Calculated properties

Compound; Symmetry; Method; Result; measured
CaAl4O7; C2/c; B3LYP; "lattice constant a 12.902 Å; lattice constant b 8.919 Å; lattice constant c 5.483 Å; cell angle β 105.86 degrees"; a = 12.894, b = 8.89, c = 5.449 Å (powder, X-ray diffraction, on the paper's own axes)
LuAg2; I4/mmm; r2SCAN0; "lattice constant a 3.635 Å; lattice constant c 9.172 Å"; a = 3.628, c = 9.113 Å (MoSi2 type)
α-MnAs; P63/mmc; MS2; "lattice constant a 3.685 Å; lattice constant c 5.476 Å"; a = 3.724, c = 5.706 Å (α, NiAs type)
MgS; F-43m; rVV10; lattice constant a 5.686 Å; a = 5.62 Å (zincblende)